Q: What does RPA@r2SCAN give for WIr (P4/mmm, no. 123)?
A: The ΔHf is -0.28 eV per atom.

Q: What does HSE06 give for ordered KSe₀.₇₅S₀.₂₅ (P3m1, no. 156)?
A: The mass per unit volume is 2.610 g/cm^3, the mean distance to the closest neighbouring atom is 2.839 Å, the unit-cell edge length a is 5.228 Å, the cell parameter along the c axis is 11.43 Å and the average K-site bond length (6 nearest neighbors) is 3.348 Å.

Q: What does r2SCAN+rVV10 give for Cu3Ag (I4/mmm)?
A: The atomic volume is 12.8 Å³ per atom.

Q: What does MACE-MPA-0+D3(BJ) (machine-learned potential) give for cubic calcium metasilicate perovskite (+2% uniaxial strain parallel to [001])?
A: The lowest zone-center optical phonon frequency (negative if imaginary) is 216.9 cm^-1.

Task: estimate the r2SCAN result for Si3CSn2 (Imm2) (+1.5% biaxial strain in the (100) plane).
Answer: unit-cell edge length a 3.758 Å, b-axis lattice constant 3.972 Å, cell parameter along the c axis 16.90 Å, mass per unit volume 4.393 g/cm^3, mean distance to the closest neighbouring atom 2.328 Å and minimum first-shell distance around C 2.099 Å

Task: estimate the PBEsol result for CuInSnS4 (I-4) (remark: doubtful).
Answer: static dielectric constant κ 11.7

Task: estimate the PBEsol result for Au2MnGeSe4 (I-42m).
Answer: ΔHf -0.07 eV per atom

Q: What does LDA give for Li2HgSnSeTe3 (Cm) (+0.8% uniaxial strain along [010])?
A: The atomic volume is 29.3 Å³ per atom.

Task: estimate the PBEsol result for calcium diantimonide (Cmcm, no. 63).
Answer: calculated E_gap 0.00 eV
In experiments on CaSb2 (P21/m), the band gap is 0 eV (a metal, no gap).

Task: estimate the PET-MAD-S 1.6 (machine-learned potential) result for Al5P3AsSb (R3m).
Answer: elastic constant C44 36.37 GPa, Poisson's ratio νH in the Hill approximation 0.262, estimated Vickers hardness (empirical correlation) 5.995 GPa, longitudinal wave speed cL in a polycrystal 6.287 km/s, aggregate shear-wave velocity VS 3.569 km/s and Debye temperature ΘD from the average sound velocity 417.8 K

Q: What does r2SCAN give for Sb₃AlNAs₃ (Cm, no. 8) ((001) in-plane biaxial strain of -3%) (remark: doubtful: it relaxed to a cell whose proportions differ from the given one's by over 8%)?
A: The E_strain is 10.26 meV atom⁻¹ and the average in-plane stress (tensile positive) is -2.254 GPa.

Task: estimate the HSE06 result for Ga₄BAs₅ (I-4m2, no. 119) (-2% uniaxial strain parallel to [100]).
Answer: atomic volume 20.6 Å³ per atom